HT-GePtTi | BLYP (remark: doubtful: it includes the strain energy of another functional's geometry) | energy of formation: -0.60 eV/atom
NiO6Zn5 (space group C2/m, #12) | GGA-PBEsol | net moment: 0.17 μB/atom
scheelite LuO4V | N12-SX | computed band gap: 4.04 eV; vs experiment: LuO4V (I41/amd): band gap 3.87 eV (luminescence excitation spectra)
AgBr4CoCu (space group I-4, #82) | LDA+U | largest spin moment on one atom: 2.625 μB
AlSiTe (space group R-3m, #166), under +4.5% shear between [1-100] and [0001] | rev-vdW-DF2 | computed smallest direct gap: 1.142 eV
Mg3O8Sn3Zn2 (space group P4mm, #99) | M05-2X | computed band gap: 3.92 eV
Al4AsP2Sb (space group Pmm2, #25) | rSCAN | computed band gap: 0.83 eV
As4CdWZn2 (space group I-42m, #121) | MACE-MPA-0 (machine-learned potential) | elastic constant C44: 20.92 GPa | Poisson's ratio (Hill average): 0.383 | longitudinal speed of sound in a polycrystal: 3.670 km/s | transverse speed of sound in a polycrystal: 1.596 km/s | elastic Debye temperature: 183.9 K
K2HgSiSe4 (space group I-42m), +2.4% uniaxial strain along [001] | vdW-DF2 | volume: 30.7 Å³/atom
Hf2Mo2SSe5Te2 (space group Pm, #6) | DFT-LDA (remark: doubtful: it includes the strain energy of another functional's geometry) | energy of mixing from Mo4SSe5Te2 and Hf4SSe5Te2 in the Pm structure: 42.75 meV/atom
CsMnO4Rb2 (space group I-4, #82) | r2SCAN+rVV10 (remark: doubtful) | hole mass (harmonic mean over directions): 5.796 m_e
Li3PSe4 (space group Pmn21) | HSE | lowest optical phonon at the zone centre (negative if imaginary): 44.89 cm⁻¹
AlI4LiNa2 (space group I4/mmm, #139) | HSE | energy of formation: -1.08 eV/atom
LaPt4Pd (space group F-43m) | revTPSS | volume: 17.8 Å³/atom
CdMgP4Si2 (space group I-4, #82) | DFT-LDA | longitudinal speed of sound in a polycrystal: 6.465 km/s | transverse speed of sound in a polycrystal: 3.442 km/s | elastic Debye temperature: 419.4 K
Al3Cu2 (space group P-3m1, #164) | OFR2 | volume: 14.4 Å³/atom
O5PbTi2 (space group Pmmn, #59) | GGA-PBEsol | density: 5.792 g/cm³ | mean distance to the nearest neighbour: 1.904 Å | lattice constant a: 3.708 Å | lattice constant b: 11.56 Å | lattice constant c: 5.120 Å | mean distance from the Pb site to its 8 nearest neighbours: 2.623 Å
Mn2NbV (space group Fm-3m, #225), cell parameters taken from NbVMo2 | vdW-DF-C09 (remark: doubtful) | density of states within about 0.2 eV of the Fermi level: 0.830 states/eV per atom | mean Fermi velocity: 2.779 10⁵ m/s | spin polarisation near the Fermi level: 22.94 % | largest spin moment on one atom: 1.322 μB
Cd4HgSSe4 (space group R3m, #160), biaxial ε∥ = +1.6%, (0001) plane | r²SCAN | computed smallest direct gap: 0.491 eV
AlMo2Ti3 (space group P4/mmm, #123) | HSEsol | density of states within about 0.4 eV of the Fermi level: 0.699 states/eV per atom
CuPbS7Y3 (space group P63, #173) | r2SCANh | computed smallest direct gap: 1.489 eV
AgSe (space group C2/m) | vdW-DF3-opt2 | computed band gap: 0.00 eV
Fe2MgPSi (space group I4mm, #107) | SevenNet-l3i5 (machine-learned potential) | volume: 13.6 Å³/atom
LiNaSe3Zr (space group C2/m, #12) | r²SCAN | static permittivity: 29.4
L10 CdPt | TPSS | resistivity times mean free path, ρλ (in the basal plane): 12.36 10⁻¹⁶ Ω m² | resistivity times mean free path, ρλ (along c): 9.108 10⁻¹⁶ Ω m²
C5GeSi6 (space group P31m, #157), under +1.5% shear between [1-100] and [0001] | r²SCAN | energy relative to the unstrained cell: 1.054 meV/atom | shear stress: 1.913 GPa
AgCNO (space group Cmcm, #63) | AFQMC | cohesive energy: 4.047 eV/atom
Pd7In (space group I4/mmm), +2% uniaxial strain along [100] | GFN1-xTB (tight binding) | volume: 15.9 Å³/atom
Ir6NbTi (space group P4/mmm, #123) | PET-MAD-S 1.6 (machine-learned potential) | energy of formation: -0.73 eV/atom
Au3InSb (space group P-6m2, #187) | MACE-MPA-0 (machine-learned potential) | volume: 23.0 Å³/atom
Zr2Nb4C3 (space group P-3m1) | r²SCAN | density of states within about 0.2 eV of the Fermi level: 0.766 states/eV per atom
RuCoPbO6 (space group P312), at 8 GPa | optB88-vdW | net moment: 0.08 μB/atom